Computed values

[r2SCAN+rVV10] UGeTe (space group No. 139): average volume per atom = 25.1 Å^3/atom [experimental value: volume = 24.73 Å³/atom (diffraction)]
[DFT-r2SCAN] tetragonal BaMoO4: average volume per atom = 16.8 Å^3/atom [experimental value: volume = 16.67 Å³/atom (298 K, diffraction)]
[DFT-PBE] NaMgP (sodium magnesium phosphide) (space group No. 129): average volume per atom = 21.6 Å^3/atom
[DFT-PBE] MgMn2CrSe4 (magnesium manganese chromium selenide) (space group No. 23): average volume per atom = 24.8 Å^3/atom
[DFT-r2SCAN] RbIrF6 (rubidium iridium fluoride) (space group No. 148): average volume per atom = 15.8 Å^3/atom
[DFT-r2SCAN] Hf3Te2S2Br4 (space group No. 10): average volume per atom = 30.9 Å^3/atom
[DFT-r2SCAN] Tl2SnS3 (thallium tin sulfide) (space group No. 11): average volume per atom = 26.3 Å^3/atom [experimental value: Tl2SnS3 (C2/m): volume = 27.15 Å³/atom (diffraction)]
[DFT-r2SCAN] HfZrZn6 intermetallic (space group No. 225): average volume per atom = 16.2 Å^3/atom
[r2SCAN+U] Cs2CoVF6 (cesium cobalt vanadium fluoride) (space group No. 51): average volume per atom = 18.2 Å^3/atom
[r2SCAN+rVV10] MgMnPN3 (space group Cc): average volume per atom = 10.9 Å^3/atom
[DFT-r2SCAN] Ba4MnO5 (space group Pmmn): average volume per atom = 19.2 Å^3/atom
[DFT-r2SCAN] CsVF3 (space group P63/mmc): average volume per atom = 18.1 Å^3/atom
[r2SCANh] ScCrF5 (space group P-1): average volume per atom = 14.7 Å^3/atom
[DFT-r2SCAN] Gd2CTe (space group P63/mmc): average volume per atom = 23.2 Å^3/atom
[DFT-r2SCAN] ScNi2H6 (scandium nickel hydride) (space group No. 191), spin-paired calculation: average volume per atom = 6.8 Å^3/atom
[DFT-r2SCAN] LiBF4 (space group No. 63): average volume per atom = 10.0 Å^3/atom [experimental value: LiBF4 (P3121): volume = 12.67 Å³/atom (200 K, diffraction)]
[DFT-r2SCAN] Li3Al2(PO4)3 (space group No. 5): average volume per atom = 12.2 Å^3/atom
[DFT-r2SCAN] YCo2Si2 (yttrium cobalt silicide) (space group No. 139): average volume per atom = 14.4 Å^3/atom
[DFT-HSE06] Li3NbO4 (space group I-43m): average volume per atom = 9.2 Å^3/atom [experimental value: volume = 9.30 Å³/atom (295 K, diffraction)]
[DFT-r2SCAN] Rb2KUF6 (space group P21/c): average volume per atom = 21.1 Å^3/atom
[r2SCAN+U] MgFe4MoO8 (magnesium iron molybdenum oxide) (space group No. 12): average volume per atom = 11.0 Å^3/atom
[DFT-r2SCAN] ilmenite-type MgGeO3 (space group No. 148): average volume per atom = 9.7 Å^3/atom [experimental value: volume = 9.67 Å³/atom (diffraction)]
[r2SCAN+rVV10] TlSb4F13 (space group No. 82): average volume per atom = 15.9 Å^3/atom [experimental value: volume = 16.99 Å³/atom (295 K, diffraction)]
[r2SCAN+U+rVV10] Cs2MnI6 (cesium manganese iodide) (space group No. 225): average volume per atom = 40.2 Å^3/atom